Crystal, Space group, System, Theory, Result, measured
ordered BSe0.5S0.5, "C2/m, #12", -, r²SCAN+D4, density 3.64 g/cc; E_hull (compound itself excluded from the hull) 14 meV atom⁻¹, -
"solid solution of 20 mol% GaP in GaAs, Be-doped at a level of 10^18.55 cm⁻³, grown under hydrogen (10^−1 bar, 1000 °C, anion share 0.57) and thermally annealed at 550 °C", -, -, r²SCAN, log₁₀(p/cm⁻³) 18.55; acceptor level above the valence band maximum 0.0240 eV; common logarithm of the compensating charge per cubic centimetre 14.02; dopant supersaturation -1.13 eV, -
LuYTi4Ge2, "Amm2, #38", -, DFT (r2SCAN), atomic volume 19.7 Å³ per atom, -
Cu2Be2Te3, "I-4m2, #119", -, HSE06+D3, formation energy -0.19 eV per atom, -
ScCuSn, "P6_3mc, #186", -, DFT (r2SCAN), bulk modulus K 93 GPa, -
LiTa2CS2, "P-3m1, #164", -, DFT (r2SCAN), atomic volume 14.3 Å³ per atom, -
fcc lanthanum(III) hydride, -, -, r²SCAN+rVV10, formation energy -0.70 eV per atom, -
Li6WN4 (lithium nitridotungstate), "P4_2/nmc, #137", "ion: Li, by: vacancy, directions: 3", "r²SCAN+rVV10 (on a learned potential's structures, which DFT didn't relax again where its forces were small, with any size correction from that potential's own relaxations)", activation barrier for lithium vacancy migration in three dimensions 0.56 eV, -
YbPtSi, "Pnma, #62", -, DFT (r2SCAN), formation energy -1.16 eV per atom, -
MgBe2N2, "P-3m1, #164", -, HSE06+D3, net magnetic moment μ 0.00 μB/atom, -
LiAlW2O8, C2/c, -, DFT (r2SCAN), E_hull (compound itself excluded from the hull) -17 meV atom⁻¹, -
"MoS2: monolayer MoS2 with 1 Mo, 1 O and 2 H added, structure feacf2", -, -, PBEsol, E − E_start -0.21 eV, -
NaBi3O4Br2, "Amm2, #38", -, DD-r²SCANH with spin-orbit coupling, excess of the smallest direct bandgap over the fundamental bandgap at the DD-r2SCANH level 0.62 eV, -
Cs3Ho2Cl9, "R-3c, #167", -, r²SCAN+rVV10, atomic volume 30.9 Å³ per atom, -
C40 moly disilicide, -, -, DFT (r2SCAN), atomic volume 13.3 Å³ per atom, MoSi2 (I4/mmm): volume = 13.42 Å³/atom (diffraction)
NbO (niobium(II) oxide), "Pm-3m, #221", -, DFT (r2SCAN), net magnetic moment μ 0.00 μB/atom, -